First-principles data

With r2SCAN+SOC, we obtain for KNp2Te6 (No. 71) (+3% biaxial (001) strain at constant perpendicular cell length) (remark: doubtful: the k-mesh, or the interpolation on it, may be too coarse) a total magnetic moment per atom of 0.70 Bohr magnetons per atom. Calculations on YCrRh6 (No. 123) (at the lattice parameters of YCrPt6) with N12 yield a density of states within about 0.2 eV of the Fermi energy of 1.026 states/eV per atom and a max. atomic spin moment ms of 0.000 Bohr magnetons. With r2SCAN meta-GGA, we obtain for Ba9Te2SeC9 (No. 189) a heat of formation of -0.69 eV/atom. Calculations on Mo3Te4 (R-3) (-1.6% biaxial strain in the (11-20) plane) with HSE06 hybrid DFT yield an average volume per atom of 25.4 Å³ per atom. In the lab, unstrained Mo3Te4 (R-3) shows a volume of 24.94 Å³/atom (293 K, diffraction). Calculations on Rh2CoPtAl4 (R-3m) (+2% biaxial strain in the (0001) plane) with HISS yield a calculated bandgap of 0.00 eV. With optB88-vdW, we obtain for RuSe2 (P63/mmc) a bulk modulus B0 of 48 GPa. With GW (G₀W₀@PBEsol), we obtain for Mg2PbZnTe4 (No. 6) a strong optical absorption onset E_onset at 10 μm⁻¹ of 2.546 eV, an optical reflectance for 589 nm light of 27.01 %, a refractive index at a wavelength of 589 nm of 3.164, an optical extinction coefficient at a wavelength of 589 nm of 0.005, a refractive index at a wavelength of 193 nm of 1.739 and an optical extinction coefficient at a wavelength of 193 nm of 2.153. With HSEsol, we obtain for SrSbAsO6 (P-31m) (remark: doubtful: it includes the strain energy of another functional's geometry) an energy relative to the P312 ordering of 33.14 meV per atom. With DFT (PBEsol), we obtain for YRh3Si2 (No. 191) a density of states within about 0.2 eV of the Fermi energy of 0.289 states/eV per atom. With r2SCAN+rVV10, we obtain for La3Te4 (No. 166) (at the lattice parameters of La3Se4) an elastic modulus C33 of 103.4 GPa, an elastic modulus C44 of 36.84 GPa and a Poisson's ratio (Hill) of 0.380. Calculations on Zr3Pt2Si4 (No. 12) ((010) biaxial strain, ε = -0.75%) with DFT (PBEsol) yield an average volume per atom of 16.3 Å³ per atom. Calculations on Ti2Ir (Fd-3m) with SevenNet-l3i5 (machine-learned potential) (remark: without LO-TO splitting) yield a top zone-centre optical mode of 263 1/cm. Calculations on RhSn2 (No. 140) with r2SCAN meta-GGA yield a density of states within about 0.2 eV of the Fermi energy of 0.380 states/eV per atom. With PET-MAD-S 1.6 (machine-learned potential), we obtain for VGa (No. 63) a wavenumber of the lowest-lying optical phonon at the Brillouin zone centre (negative if imaginary) of 59.03 1/cm. With HSE12, we obtain for TaNb2Cr2N5 (No. 44) a max. atomic spin moment ms of 2.557 Bohr magnetons. With PET-OMat-S (machine-learned potential), we obtain for Pd7AlGe2 (No. 139) a bulk modulus B0 of 148 GPa. Calculations on V6CrRu (Cmmm) with r2SCAN meta-GGA yield a heat of formation of -0.17 eV/atom. With r2SCAN+D3(BJ), we obtain for C10H8Cl2CuI2N2 (P-1) (+0.5% uniaxial strain along [100]) (remark: doubtful) an effective mass of electrons of 3.18 mₑ. With r2SCAN+rVV10, we obtain for Ba2Ti2SnO8 (No. 12) (remark: doubtful) a hole effective mass (harmonic mean over directions) of 1.433 mₑ. Calculations on SrCa2Ni9 (No. 166) with OFR2 yield a total magnetic moment per atom of 0.21 Bohr magnetons per atom. With DFT (PBEsol), we obtain for V2TaC2 (No. 15) a heat of formation of -0.57 eV/atom. With r2SCAN meta-GGA, we obtain for ordered Mg0.2Cd0.4Hg0.4Te (No. 44) (+4.5% biaxial (001) strain at constant perpendicular cell length) an E(ε) − E(0) of 33.28 meV per atom and an average in-plane normal stress (+ tensile, − compressive) of 3.133 GPa. With SevenNet-0+D3(BJ) (machine-learned potential), we obtain for Cs2Ca2H2Cl3F (Fmmm) an average volume per atom of 24.9 Å³ per atom. With r2SCAN meta-GGA, we obtain for Rb3NbO8 (I-42m) an effective mass of electrons of 2.32 mₑ.